## monoclinic As6SbSn5 (space group Cm), under biaxial strain of +1% in the (100) plane
vdW-DF-cx results
remark: doubtful: it includes the strain energy of another functional's geometry
strain energy: 4.887 meV per atom

## tetragonal F7GeTl3 (space group P4/mbm), (001) biaxial strain, ε_∥ = +1.6%, ε_⊥ = 0
r²SCAN results
harmonic average of the effective mass of holes over crystal directions: 1.232 m_e
strain energy: 0.898 meV per atom
mean biaxial stress (tension positive): 1.134 GPa

## Co3NiIn2 (space group Amm2)
GGA-PBE results
net magnetization: 0.67 μB/atom

## W4SeS7 (space group Cm), -3% biaxial strain in the (100) plane, other dimensions held
PET-OMat-S+D3(BJ) (machine-learned potential) results
strain energy: 29.46 meV per atom
mean biaxial stress (tension positive): -9.387 GPa

## trigonal As6BGa5 (space group P3m1), under biaxial strain of -3% in the (10-10) plane
GGA-PBEsol results
remark: doubtful
strain energy: 19.69 meV per atom

## hexagonal Au3Co3Sn2 (space group P-6m2), under biaxial strain of +3% in the (0001) plane
GGA-PBEsol results
D(E) averaged from about 0.2 eV below to about 0.2 eV above E_F: 1.085 states/eV per atom
near-E_F spin polarization: -56.79 %
maximum spin magnetic moment on a single atom: 1.117 Bohr magnetons
strain energy: 10.81 meV per atom
mean biaxial stress (tension positive): 3.487 GPa

## rhombohedral Ge7Si3 (space group R3m), under biaxial strain of +0.8% in the (10-10) plane
GFN1-xTB (tight binding) results
strain energy: 1.276 meV per atom
mean biaxial stress (tension positive): 1.066 GPa

## monoclinic Mo3NbSe8 (space group Pm)
optB88-vdW results
remark: doubtful: it includes the strain energy of another functional's geometry
formation energy: -0.59 eV per atom

## tetragonal GaNiZn2 (space group P4/mmm)
GGA-PBE results
lowest ω_opt(Γ) (< 0 if imaginary): 45.73 cm^-1

## trigonal Al2B4N5P (space group P3m1)
DFT-LDA results
formation energy: -1.00 eV per atom

## orthorhombic F2INaO2 (space group Cmcm), under biaxial strain of +2.4% in the (010) plane
GGA-PBEsol results
cell volume per atom: 16.2 Å3/atom
lab value: unstrained F2INaO2 (Cmcm): volume 15.43 Å³/atom (293 K, diffraction)

## tetragonal AsBaCaLuO6 (space group P4_2/mmc), under biaxial strain of -1% in the (001) plane
GGA-PBE results
remark: doubtful
harmonic average of the effective mass of holes over crystal directions: 1.311 m_e
strain energy: 2.895 meV per atom

## monoclinic AgCu2Pt (space group P2/m)
GGA-PBE results
D(E) averaged from about 0.2 eV below to about 0.2 eV above E_F: 0.338 states/eV per atom
average v_F: 7.376 10⁵ m/s

## InAlO3 (space group R32)
GGA-PBEsol results
remark: doubtful
harmonic average of the effective mass of holes over crystal directions: 1.737 m_e

## cubic CO4Ti (space group F-43m)
AM05 results
bulk modulus B: 138 GPa

## tetragonal Se4TiZr (space group I-4m2), under biaxial strain of +3% in the (001) plane
DFT-LDA results
unit-cell parameter a: 5.298 Å
cell parameter along the c axis: 10.10 Å
ρ: 5.330 g cm⁻³
average nearest-neighbour interatomic distance: 2.548 Å
minimum distance from Zr to its nearest neighbors: 2.607 Å
distance from Zr to its farthest first-shell neighbor: 2.649 Å